DFT results

Cu2MnO4 in P2_12_12
functional: r2SCAN meta-GGA
net magnetic moment μ: 0.1 μB per atom

Ti2Al5Si in P4/mmm
functional: DFT (PBE)
net magnetic moment μ: 0.0 μB per atom

KYbH3 in Pnma
functional: DFT (PBE)
net magnetic moment μ: 0.0 μB per atom

GdVN2S in Cmcm
functional: DFT (PBE)
net magnetic moment μ: 1.4 μB per atom

FeCo3CuAl3 in R-3m
functional: r2SCAN meta-GGA
net magnetic moment μ: 0.7 μB per atom

Na4CuCoS4 in I222
functional: r2SCAN meta-GGA
net magnetic moment μ: 0.0 μB per atom

Ba2CoMnO6 in P2/c
functional: r²SCAN+U
net magnetic moment μ: 0.0 μB per atom

PdVBr4 in P2/m
functional: r2SCAN meta-GGA
remark: the magnetic order is undecided
net magnetic moment μ: 0.2 μB per atom

Cs3TlCl6 in R-3c
functional: r²SCAN+rVV10
net magnetic moment μ: 0.0 μB per atom

KRhS2 in R-3m
functional: r²SCANh
net magnetic moment μ: 0.0 μB per atom

L10 CoNi
functional: r2SCAN meta-GGA
net magnetic moment μ: 1.3 μB per atom
measured: CoNi (alloy, Fm-3m): saturation moment per atom = 1.235 μB (magnetic induction)

TlInTeSe in Cm
functional: rev-vdW-DF2
net magnetic moment μ: 0.0 μB per atom

Ti3Ni4Al in P4/mmm
functional: DFT (PBE)
net magnetic moment μ: 0.0 μB per atom

Gd2Mg3Al in R-3m
functional: r2SCAN meta-GGA
net magnetic moment μ: 0.0 μB per atom

Zr2Fe3Be in P6_3/mmc
functional: r2SCAN meta-GGA
net magnetic moment μ: 0.0 μB per atom

Ba2ZrSnO6 in Fm-3m
functional: DFT (PBE)
net magnetic moment μ: 0.0 μB per atom

RbCuZnS2 in I-4m2
functional: r²SCAN+rVV10
net magnetic moment μ: 0.0 μB per atom

LiBeN in Pmn2_1
functional: r²SCAN+rVV10
net magnetic moment μ: 0.0 μB per atom

thoreaulite (SnTa2O6)
functional: r²SCAN+rVV10
net magnetic moment μ: 0.0 μB per atom

Ac2Mg3P4 in P-6m2
functional: r²SCANh
net magnetic moment μ: 0.0 μB per atom

KCu2O2 in Cmcm
functional: HSE06 hybrid DFT
net magnetic moment μ: 0.0 μB per atom

CsLiWO4 in R3
functional: DFT (PBE)
net magnetic moment μ: 0.0 μB per atom

LuGaWO6 in P312
functional: r2SCAN meta-GGA
net magnetic moment μ: 0.0 μB per atom

BaNi2GaGe in Pnma
functional: r²SCAN+rVV10
net magnetic moment μ: 0.0 μB per atom